Calculated properties

Calculations on ordered CuCl$_{0.5}$I$_{0.25}$Br$_{0.25}$ [No. 82] with PET-OMAD-S+D3(BJ) (machine-learned potential) yield a G$_{VRH}$ of 11.84 GPa, a polycrystalline Young's modulus (Hill) of 33.43 GPa, a C11 of 70.97 GPa, a C12 of 57.65 GPa, a C13 of 60.17 GPa and a C33 of 72.81 GPa.

With PBEsol+D3, we obtain for C$_{12}$H$_{16}$CdN$_2$Se$_8$ [No. 12] a direction-averaged hole mass m$_h$ (harmonic mean) of 1.738 m₀.

Calculations on calcium palladium oxide (CaPdO$_3$) [No. 194] with DFT-PBEsol yield a V/N of 13 Å^3/atom.

Calculations on La$_2$OSeF$_2$ [No. 166] (at p = 16 GPa) with hybrid DFT (HSE06) yield a computed minimum vertical band gap of 4.343 eV.

With r2SCAN+rVV10, we obtain for C$_9$H$_5$N [No. 2] ((010) plane strained biaxially by -1.5%) a strain energy of 0.966 meV/atom and a direction-averaged in-plane stress σ$_{ip}$ (positive for tension) of -1.047 GPa.

Calculations on α-Pt$_3$Nb ((100) plane strained biaxially by +0.5%) with DFT-PBEsol yield an electronic DOS in a window of about ±0.2 eV centered on the Fermi energy of 0.602 states/eV per atom, a strain energy of 1.120 meV/atom and a direction-averaged in-plane stress σ$_{ip}$ (positive for tension) of 2.444 GPa.

Calculations on iridium platinum palladium silicide (IrPt$_2$PdSi$_4$) [No. 6] with WC yield an electronic DOS in a window of about ±0.2 eV centered on the Fermi energy of 0.237 states/eV per atom.

With PET-OMat-S (machine-learned potential), we obtain for MoRhCo$_6$ intermetallic [No. 123] a G$_{VRH}$ of 100.9 GPa, a polycrystalline Young's modulus (Hill) of 250.5 GPa, a C11 of 240.2 GPa, a C12 of 124.5 GPa, a C13 of 124.8 GPa and a C33 of 222.3 GPa.

Calculations on calcium gallium oxide (CaGa$_4$O$_7$) [No. 15] (uniaxial strain ε = +1% along [010]) with DFT (r2SCAN) yield a computed energy band gap of 3.2 eV.

Calculations on Co6Sn5Al [Cmmm] with DFT-PBEsol yield a V/N of 14 Å^3/atom.

Calculations on copper selenide (Cu$_3$Se$_2$) [No. 155] (at p = 12 GPa) with hybrid DFT (HSE06) yield a computed energy band gap of 0.0 eV.

Calculations on α-cristobalite SiO2 [P41212] with sX-LDA yield a m$_e$* of 0.54 m₀. When SiO2 (amorphous) is measured, the electron mass is 0.5 m_e (film, tunnelling effective mass, thermally grown thin oxide, Fowler-Nordheim tunnelling).

Calculations on Sc$_2$SbTe [No. 59] with hybrid DFT (HSE06) yield a ΔE$_f$ of -1.3 eV atom⁻¹.

Calculations on ordered MoReS$_{3.5}$Se$_{0.5}$ [No. 156] with optB88-vdW (remark: doubtful: it includes the strain energy of another functional's geometry) yield a ΔE$_f$ of -0.7 eV atom⁻¹.

With hybrid DFT (HSE06), we obtain for manganese gallium vanadium selenide (Mn$_3$GaVSe$_8$) [No. 160] ((0001) plane strained biaxially by +1%, remaining dimensions unchanged) (remark: doubtful) a maximum site-projected spin moment of 3.551 μB.

Calculations on ordered Ta$_{0.5}$Nb$_{0.5}$RuCu$_2$ [No. 25] (uniaxial strain ε = +1% along [001]) with DFT (r2SCAN) yield an a-axis lattice constant of 3.624 Å, a b of 3.895 Å, a lattice parameter c of 7.757 Å, a ρ of 11.07 g cm⁻³, a mean NN distance of 2.595 Å and a smallest first-neighbour distance of tantalum of 2.533 Å.

With DFT (r2SCAN), we obtain for lead zinc sulfide (PbZn$_6$S$_7$) [No. 160] (in the CdZn$_6$S$_7$ lattice) a mean NN distance of 2.337 Å and an average distance from the Pb site to its 4 nearest neighbors of 2.756 Å.

Calculations on lutetium silicide (Lu$_3$Si$_7$) [No. 65] with DFT (r2SCAN) yield a ρ of 6.846 g cm⁻³, a mean NN distance of 2.646 Å, an a-axis lattice constant of 3.767 Å, a b of 24.42 Å, a lattice parameter c of 3.805 Å and an average distance from the Si site to its 12 nearest neighbors of 2.981 Å.

Calculations on NiCu$_4$Al$_2$ intermetallic [No. 166] with DFT (r2SCAN) yield a computed energy band gap of 0.0 eV.

With DFT-PBEsol, we obtain for MgCuAgZn$_6$ intermetallic [No. 8] ((010) plane strained biaxially by +1.5%, remaining dimensions unchanged) an electronic DOS in a window of about ±0.2 eV centered on the Fermi energy of 0.278 states/eV per atom, a strain energy of 4.092 meV/atom and a direction-averaged in-plane stress σ$_{ip}$ (positive for tension) of 2.842 GPa.

Calculations on ordered Ba$_{0.25}$Ca$_{0.75}$O [No. 65] (at p = 1.5 GPa) with DFT (r2SCAN) yield a computed minimum vertical band gap of 3.252 eV.

With DFT (LDA), we obtain for titanium tin tantalum selenide (TiSnTaSe$_6$) [No. 156] an electronic DOS in a window of about ±0.2 eV centered on the Fermi energy of 0.349 states/eV per atom.

With DFT (r2SCAN), we obtain for ε-InAu$_3$ a V/N of 18 Å^3/atom. Experiment gives InAu3 (Pmmn) a volume of 17.98 Å³/atom (diffraction).

With DFT-PBEsol, we obtain for La$_2$Pt$_3$Ag$_3$ intermetallic [No. 38] ((001) plane strained biaxially by +2.4%) an electronic DOS in a window of about ±0.2 eV centered on the Fermi energy of 0.502 states/eV per atom, a strain energy of 9.118 meV/atom and a direction-averaged in-plane stress σ$_{ip}$ (positive for tension) of 2.531 GPa.

Calculations on calcium silver silicide (CaAg$_2$Si$_2$) [No. 139] ((100) plane strained biaxially by -1.2%) with r2SCAN+rVV10 yield a V/N of 19 Å^3/atom.

Calculations on Y2TiN3 [Cmmm] with DFT-PBEsol yield a lowest zone-centre optic mode frequency (negative when imaginary) of -208.5 cm⁻¹.

With OFR2, we obtain for ordered Ag$_2$SiTe$_{0.5}$Se$_{2.5}$ [No. 8] (remark: doubtful: it includes the strain energy of another functional's geometry) a ΔE$_f$ of -0.2 eV atom⁻¹.

Calculations on CoPt$_2$Pd intermetallic [No. 123] (++−− spin pattern) with PBEsol+SOC yield a maximum site-projected spin moment of 1.729 μB and a max. abs. orbital moment on a single atom of 0.058 μB.

Calculations on Mn3Co4Al [Cmmm] (+2.25% biaxial strain in the (001) plane) with DFT-PBEsol yield an electronic DOS in a window of about ±0.2 eV centered on the Fermi energy of 0.656 states/eV per atom, a spin polarization P close to the Fermi level of 85.08 %, a maximum site-projected spin moment of 2.716 μB, a strain energy of 10.63 meV/atom and a direction-averaged in-plane stress σ$_{ip}$ (positive for tension) of 6.745 GPa.

Calculations on lead yttrium niobium oxide (Pb$_2$YNbO$_6$) [No. 12] with hybrid DFT (HSE06) yield a V/N of 14 Å^3/atom.

Calculations on FeMnRb$_2$C$_6$N$_6$ [No. 225] (uniaxial strain ε = -1% along [111]) with hybrid DFT (HSE06) yield a net spin moment of 0.1 μB/atom.

Calculations on palladium platinum bismuth telluride (PdPt$_2$BiTe) [No. 11] with DFT (r2SCAN) (remark: doubtful: the cells may differ in a second way, such as a distortion that only some of them made, so their differences needn't come from the stated change) yield an electronic DOS in a window of about ±0.2 eV centered on the Fermi energy of 0.494 states/eV per atom.